First-principles data

| Compound | Space group | Case | Theory | Remark | Result | lab value |
|---|---|---|---|---|---|---|
| GaInRb$_{2}$S$_{4}$ | P2/m | - | r2SCAN meta-GGA | - | theoretical density 4.188 g/cm^3; average nearest-neighbor distance ⟨d$_{NN}$⟩ 2.733 angstrom; a-axis length 6.608 angstrom; cell parameter along the b axis 3.828 angstrom; cell length c 7.892 angstrom; angle between the a and c axes of the conventional cell 106.1 ° | - |
| CMgTi$_{2}$ | R3m | - | DFT (PBEsol) | - | lowest optical phonon frequency at Γ (imaginary shown as negative) 114.3 cm^-1 | - |
| Ca$_{3}$PbS$_{4}$ | P4/mmm | external pressure of 4 GPa | mBJ | - | calculated smallest direct gap 1.650 eV | - |
| La$_{3}$TlZn$_{2}$ | P$\bar{3}$m1 | - | r2SCAN meta-GGA | doubtful: the cell and its end members may not have kept one structure | E$_{mix}$ (ref. LaTl and LaZn, both Pm$\bar{3}$m) 18.88 meV/atom | - |
| CLaN$_{2}$O$_{2}$Y | P3m1 | external pressure of 10 GPa | evGW0@PBEsol | - | calculated smallest direct gap 5.636 eV | - |
| TiMoRh3Co3 | P-4m2 | - | r2SCAN meta-GGA | - | calculated energy band gap 0.00 eV | - |
| CNb | Amm2 | - | HSE06 hybrid DFT | - | calculated energy band gap 0.00 eV | CNb (NaCl type, Fm-3m): band gap 0 eV (a metal, no gap) |
| Ni4N | Pm-3m | -1.2% biaxial strain in the (001) plane | CHGNet 0.3.0 (machine-learned potential) | - | total energy per atom referenced to zero strain 2.483 meV/atom; mean in-plane stress σ$_{∥}$ (positive = tensile) -3.775 GPa | - |
| CsLuO$_{2}$ | P6$_{3}$/mmc | - | DFT (PBEsol) | - | calculated smallest direct gap 2.859 eV | - |
| LaCuP | P63/mmc | - | DFT (PBEsol) | - | ΔH$_{f}$ -1.05 eV atom⁻¹ | - |
| orthorhombic S$_{3}$Sb$_{2}$ | - | (001) biaxial strain, ε = +1.5% | PET-OMat-S+D3(BJ) (machine-learned potential) | - | lowest optical phonon frequency at Γ (imaginary shown as negative) 22.35 cm^-1 | - |
| Ga$_{5}$Nb$_{2}$Zn | Cmmm | - | r2SCAN meta-GGA | - | volume 15.6 Å³ per atom | - |
| AgCu$_{3}$In | Cm | - | r2SCAN+D4 | - | volume 14.4 Å³ per atom | - |
| ordered In$_{0.75}$Al$_{0.25}$N | R3m | - | HISS | - | calculated smallest direct gap 1.928 eV | - |
| Hf3ZrN4Se2 | Cm | - | DFT (PBEsol) | - | hole effective mass (harmonic mean over directions) 0.387 m₀; G$_{VRH}$ 85.34 GPa; E$_{Hill}$ 218.6 GPa; highest phonon frequency at q = 0 for the cell used in the calculation 676.9 cm^-1; E$_{mix}$ (ref. Hf$_{2}$N$_{2}$Se and Zr$_{2}$N$_{2}$Se, both P$\bar{3}$m1) 0.198 meV/atom; ν$_{VRH}$ 0.281 | - |
| α-Ti | - | (10$\bar{1}$0) biaxial strain, ε = +2.4% | EAM (force field) | - | volume 18.1 Å³ per atom | unstrained Ti (P63/mmc): volume 17.64 Å³/atom (diffraction) |
| Cl$_{3}$Cs | R$\bar{3}$m | - | r2SCAN meta-GGA | - | static dielectric constant κ 8.4 | - |
| Ag$_{2}$HgSe$_{4}$Si | I$\bar{4}$2m | under +6.75% shear between [110] and [001] | PET-MAD-S 1.6 (machine-learned potential) | - | lowest optical phonon frequency at Γ (imaginary shown as negative) 17.18 cm^-1 | - |
| CsRb3H4Po4 | Imm2 | - | GAM | - | DOS near E$_{F}$ (about ±0.4 eV) 0.543 states/eV per atom | - |
| AgCuSe$_{4}$SiZn | I$\bar{4}$ | - | r2SCAN meta-GGA | - | volume 22.6 Å³ per atom | - |
| FGdTe | P4/nmm | - | HSE06 hybrid DFT | - | volume 21.2 Å³ per atom | - |
| F$_{5}$KZr | Immm | (001) biaxial strain, ε = -1% | r2SCAN+SOC | - | total energy per atom referenced to zero strain 1.459 meV/atom; mean in-plane stress σ$_{∥}$ (positive = tensile) -1.193 GPa | - |
| HgNaS$_{4}$Sb | I$\bar{4}$ | - | GW (G0W0@HSE06) | - | calculated smallest direct gap 3.425 eV | - |
| MgS$_{3}$Zn$_{2}$ | Immm | - | HSE06 hybrid DFT | - | calculated energy band gap 1.45 eV | - |
| chalcopyrite AgAlSe$_{2}$ | - | - | MS-PBEl | - | volume 25.0 Å³ per atom | volume 23.83 Å³/atom (diffraction) |
| Cl$_{5}$IRb$_{6}$ | P$\bar{6}$2m | - | PET-OMAD-S (machine-learned potential) | - | bulk modulus K 14 GPa | - |
| Cd$_{3}$PbS$_{4}$ | Cm | under biaxial strain of +3% in the (100) plane, other dimensions fixed | HSE06 hybrid DFT | - | calculated smallest direct gap 2.508 eV; total energy per atom referenced to zero strain 12.99 meV/atom; mean in-plane stress σ$_{∥}$ (positive = tensile) 2.468 GPa | - |
| Li$_{3}$N | Pm$\bar{3}$m | - | HSE06 hybrid DFT | - | calculated energy band gap 1.67 eV | Li3N (P6/mmm): band gap 2.2 eV (300 K) |
| brownmillerite In$_{2}$O$_{5}$Sr$_{2}$ | - | (100) biaxial strain, ε = +1.2% | r2SCAN meta-GGA | - | a-axis length 15.67 angstrom; cell parameter along the b axis 6.140 angstrom; cell length c 5.907 angstrom; theoretical density 5.668 g/cm^3; average nearest-neighbor distance ⟨d$_{NN}$⟩ 2.173 angstrom; minimum first-shell distance around In 2.028 angstrom | In2O5Sr2 (Ima2): a = 15.84, b = 6.049, c = 5.81 Å (diffraction, on the paper's own axes) |
| MgSnO3 | P21/m | -2.4% uniaxial strain along [010], other dimensions held | rigid-ion Morse (force field) | - | lowest optical phonon frequency at Γ (imaginary shown as negative) 98.97 cm^-1 | - |
| Cu2ZnSiSe4 | I-42m | - | DFT (PBEsol) | without LO-TO splitting | top zone-centre optical mode 398 cm^-1 | - |
| BaRh$_{2}$Zn | C2/m | - | HISS | - | DOS near E$_{F}$ (about ±0.4 eV) 0.300 states/eV per atom | - |